Formula & Space group & Case & Theory & Remark & Result & lab value \\
\hline
tetragonal iron monotelluride & P4/nmm & - & DFT (LDA) & - & magnetic moment per atom 0.96 Bohr magnetons per atom & - \\
NbCr & Cmmm & - & DFT-r2SCAN & - & N(E) within ~0.2 eV of E$_{F}$ 0.743 states/eV per atom; average v$_{F}$ 5.912 10⁵ m/s & - \\
InGaN2 & Pmn21 & +2% uniaxial strain along [010] & RPBE & - & computed E$_{g}$ (direct) 0.384 eV & In0.5Ga0.5N (alloy, wurtzite, P63mc): band gap 1.75 eV (film, 295 K, optical absorption) \\
In$_{8}$Te$_{2}$Se$_{3}$S$_{3}$ & Cm & - & r²SCAN+D3(BJ) & - & directional harmonic mean hole mass ⟨1/m$_{h}$*⟩⁻¹ 0.262 m_0 & - \\
WMo3Se8 & Pmm2 & +1.2% shear strain between [100] and [010] & GFN1-xTB (tight binding) & - & computed E$_{g}$ (direct) 1.236 eV & - \\
BaCaSn2O6 & P4/mmm & - & DFT-r2SCAN & doubtful & directional harmonic mean hole mass ⟨1/m$_{h}$*⟩⁻¹ 1.242 m_0 & - \\
ordered Sn$_{0.25}$Si$_{0.75}$ & P3m1 & - & DFT (LDA) & doubtful: the gap is so narrow that the bands may be crossed or inverted & computed E$_{g}$ (direct) 0.234 eV & - \\
RbCu4Te3 & P4/mmm & +4.5% biaxial strain in the (001) plane & DFT-r2SCAN & - & average volume per atom 24.6 Å³/atom & - \\